AuCoSr₂P (space group No. 123) by PBEsol => mean atomic volume 26 Å³ per atom
PbMg₂SiSb₄ (space group No. 82), +0.8% (001) biaxial strain by r2SCAN => mean atomic volume 33 Å³ per atom
MoTi₃Si₂Ge₂ (space group No. 25) by SCAN+rVV10 => mean atomic volume 15 Å³ per atom
HBiS₂ (space group No. 12) by r²SCAN+D3(BJ) => mean atomic volume 24 Å³ per atom
Cs2KLuCl6 (space group Fm-3m) by LDA => mean atomic volume 31 Å³ per atom
PbCaF₆ (space group No. 148) by SevenNet-0 (machine-learned potential) (remark: doubtful: it relaxed to a cell whose proportions differ from the given one's by over 8%) => mean atomic volume 19 Å³ per atom
B1 TaC, +0.8% (110) biaxial strain by PBEsol => mean atomic volume 11 Å³ per atom; vs experiment: unstrained TaC (Fm-3m): volume = 11.04 Å³/atom (diffraction)
ordered GaSe₀.₂₅S₀.₇₅ (space group No. 8) by SCAN+rVV10 => mean atomic volume 22 Å³ per atom